2H-TaSe2 (P63/mmc) by r2SCAN+D3(BJ) => lowest Γ-point phonon frequency excluding acoustic modes (imaginary reported as negative) 17.69 1/cm
Ta6C5 (C2/m), (001) plane strained biaxially by -1% by GGA-PBEsol => average volume per atom 11.6 Å³ per atom
Ta3Zr5 (P4/mmm) by r2SCAN+D3(BJ)+SOC => ΔE_f 0.19 eV atom⁻¹
BaMgGa3 (I-4m2) by vdW-DF2 => ΔE_f -0.44 eV atom⁻¹
Ta2VCN2 (Ama2) by SevenNet-l3i5 (machine-learned potential) => ΔE_f -0.72 eV atom⁻¹
GaAl4N5 (I-4) by GGA-PBEsol (remark: without LO-TO splitting) => maximum zone-center phonon frequency (no LO-TO splitting) 717 1/cm
BaCaPF (P4/nmm) by SevenNet-l3i5+D3(BJ) (machine-learned potential) => elastic tensor component C44 12.48 GPa, Poisson's ratio (Hill) 0.281, polycrystalline longitudinal elastic wave velocity v_l 4.018 km/s, shear sound speed (polycrystalline) 2.217 km/s, elastic-constant Debye temperature T_D 250.2 K
zinc-blende SiGe (F-43m), pressure: 3 GPa by HSE => theoretical minimum direct band gap 2.993 eV
SrAg2GaSn (Imm2) by r²SCAN => ΔE_f -0.35 eV atom⁻¹
WGe2 (I4/mmm), uniaxially strained by -0.75% along [100] by PET-OMAD-S (machine-learned potential) => average volume per atom 14.9 Å³ per atom
Y2AlInO6 (Cm), under biaxial strain of -3% in the (100) plane, other dimensions fixed by GGA-PBEsol => energy relative to the unstrained structure 29.75 meV/atom, average in-plane stress (σ_xx + σ_yy)/2 (tensile > 0) -13.41 GPa
BeZnSn2As4 (I-42m) by r²SCAN => average volume per atom 23.7 Å³ per atom
3R-MoSSe (R3m), pressure: 4 GPa by PBEsol+DMFT => long-time d-shell moment in the paramagnet (maximum over sites) 0.000 μB, largest instantaneous d-electron local moment 1.735 μB
NbRh2Zn (Fm-3m) by rev-vdW-DF2 => average volume per atom 14.7 Å³ per atom
CuLuSe2 (P3m1), on the lattice of CuGaSe2 by HSE => theoretical VBM–CBM gap 1.18 eV
Sn3GeO8 (P-4m2), (110) plane strained biaxially by -2% by GGA-PBEsol => average volume per atom 12.7 Å³ per atom
MoNi3Zn2 (P4/mmm) by LDA => D(E) averaged from about 0.2 eV below to about 0.2 eV above E_F 0.603 states/eV per atom
AlTaO4 (C2/c) by r²SCAN (remark: doubtful) => average volume per atom 9.6 Å³ per atom; vs measured: AlTaO4 (C2/m): volume 11.73 Å³/atom (diffraction)
VMnIrNi (Pmmm) by r²SCAN (remark: doubtful) => a-axis lattice constant 3.653 Å, cell length b 3.672 Å, c 3.808 Å, density ρ 11.60 g/cm³, average nearest-neighbor distance ⟨d_NN⟩ 2.590 Å, minimum first-shell distance around Ir 2.590 Å
Y3CoZn2 (P4/mmm) by GGA-PBEsol => average volume per atom 20.5 Å³ per atom
Y2SiS (P4/mmm) by GGA-PBEsol => lowest Γ-point phonon frequency excluding acoustic modes (imaginary reported as negative) 110.1 1/cm
SnIn4Se7 (P-3m1) by rVV10 => average volume per atom 26.8 Å³ per atom
Mo3Rh2Pt (P-6m2) by LDA => D(E) averaged from about 0.2 eV below to about 0.2 eV above E_F 0.834 states/eV per atom
SrNb2S6 (C2/m) by HSE => theoretical minimum direct band gap 1.853 eV